Computed values

With HSE06 with spin-orbit coupling, we obtain for orthorhombic bismuth sulfide (structure relaxed with r2SCAN+rVV10) a theoretical minimum vertical gap between the valence and conduction bands of 1.48 eV. Measurements on Bi2S3 (Pnma) find a smallest direct gap of 1.7 eV (electrodeposited film).

With DFT-HSE06, we obtain for gamma-silicon nitride (space group Fd-3m) (geometry: r2SCAN) a theoretical minimum vertical gap between the valence and conduction bands of 4.79 eV. As measured, it has a band gap of 5.05 eV (γ, spinel, direct).

With G0W0@PBE, we obtain for rhombohedral cesium germanium iodide (structure relaxed with r2SCAN+rVV10) a theoretical minimum vertical gap between the valence and conduction bands of 1.29 eV. Experimentally, it has a band gap of 1.63 eV.

With DFT-HSE06, we obtain for c-boron nitride a theoretical minimum vertical gap between the valence and conduction bands of 10.65 eV. Measurements on BN (hexagonal (layered), P63/mmc) find a smallest direct gap of 6.42 eV (film, 300 K, photocurrent excitation spectroscopy).

With B3LYP, we obtain for fluorite uranium dioxide a theoretical minimum vertical gap between the valence and conduction bands of 2.65 eV. When it is measured, the band gap is 2.0 eV (fluorite).

With DFT-r2SCAN, we obtain for TlAsSe2 (space group P21/c) a theoretical minimum vertical gap between the valence and conduction bands of 1.31 eV.

Calculations on monoclinic hafnium oxide (space group P21/c) with LAK yield a theoretical minimum vertical gap between the valence and conduction bands of 4.77 eV. When it is measured, the smallest direct gap is 5.61 eV (monoclinic, powder, 300 K, diffuse reflectance).

With B3LYP, we obtain for Hg7InS6Cl5 (space group P-1) (remark: it relaxed far from the starting structure) a theoretical minimum vertical gap between the valence and conduction bands of 2.65 eV.